Calculated properties

Compound  Space group  Case  Method  Remark  Result  expt.
half-Heusler TiCoSb  -  -  rVV10  -  elastic tensor component C33 248 GPa; elastic tensor component C44 65.7 GPa; elastic tensor component C66 65.7 GPa  -
C15 TaCo2  Fd-3m  -  HSEsol  -  spin moment of cobalt 1.88 μB  -
α-Nb₂C  No. 62  -  BLYP  -  volume 14.6 A^3/atom  -
covellite CuS  No. 194  -  rev-vdW-DF2  -  volume 17.0 A^3/atom  volume 16.96 Å³/atom (295 K, diffraction)
full-Heusler Mn₂VAl  -  -  vdW-DF3-opt2  -  spin moment of manganese 1.31 μB; spin moment of vanadium 0.65 μB  ordered moment 1.5 μB (L21, for Mn, 298 K, neutron powder diffraction), ordered moment 0.9 μB (for V, by neutron diffraction)
rock-salt EuO  -  -  LAK  -  magnetic moment 3.50 μB/atom  saturation moment per atom 3.4 μB (NaCl type, 0 K)
Sm2Ti2O5S2  I4/mmm  on the r2SCAN structure  LC-ωPBE  4f levels left out  calculated minimum vertical gap between the valence and conduction bands 6.88 eV  band gap 2.0 eV
HfB2O5  P21/c  -  revTPSS  -  elastic tensor component C33 440 GPa; elastic tensor component C44 151 GPa; elastic tensor component C66 135 GPa  -
LiBO₂  No. 14  -  r²SCAN  -  volume 9.2 A^3/atom  volume 9.26 Å³/atom (diffraction)
NaNO2  Imm2  -  r2SCAN+rVV10  the highest of several in any direction  LO(Γ) frequency 1386 cm^-1  -
chalcopyrite MgSiP₂  -  -  revPBE+D3  -  volume 20.0 A^3/atom  volume 20.65 Å³/atom (diffraction)
orthorhombic As₂O₅  -  -  PET-MAD (a learned potential that was trained on r2SCAN), at its own relaxed structure and not DFT's  -  volume 12.2 A^3/atom  volume 12.07 Å³/atom (diffraction)
B20 CoSi  -  -  HSEsol  -  unit-cell edge length a 4.333 Å  a = 4.438 Å (cubic chiral CoSi (B20))
zinc-blende CuCl  No. 216  -  r2SCANh  of the electrons alone, at long wavelengths  refraction index 1.98; optical birefringence 0.000  refractive index 1.97 (nantokite)
cubic ZnS  -  -  GGA-PBEsol  -  static εr 9.0  static permittivity 8.3 (sphalerite, mineral)
SrCd₂Sb₂  No. 164  -  HSEsol  -  volume 29.6 A^3/atom  volume 30.04 Å³/atom (diffraction)
Nb2CAs MAX phase  P63/mmc  -  RPBE  -  ΔHf -0.61 eV per atom  -
LiNiPO₄  No. 62  -  HSE06  -  unit-cell edge length a 10.054 Å; lattice constant b 5.862 Å; c 4.676 Å  a = 10.036, b = 5.856, c = 4.676 Å (powder X-ray diffraction, on the paper's own axes)
rock-salt NaBr  No. 225  on the r2SCAN+rVV10 structure  LC-ωPBE  -  calculated energy band gap 10.59 eV  band gap 7.1 eV
CoBr₂  No. 164  -  r²SCAN  -  ΔHf -0.64 eV per atom  formation enthalpy -220.9 kJ/mol (C6, 298 K)
alpha-SnSe  No. 62  on the r2SCAN+rVV10 structure  r2SCANh  -  calculated minimum vertical gap between the valence and conduction bands 1.52 eV  smallest direct gap 1.3 eV
Ag3VO4  C2/c  -  optB86b-vdW  -  volume 14.4 A^3/atom  volume 14.58 Å³/atom (100 K, diffraction)
cubic AlAs  -  on the r2SCAN structure  LC-ωPBE  -  calculated energy band gap 6.30 eV  band gap 2.23 eV (zincblende, 0 K)
antifluorite K₂O  No. 225  -  rVV10  -  volume 21.8 A^3/atom  volume 22.22 Å³/atom (diffraction)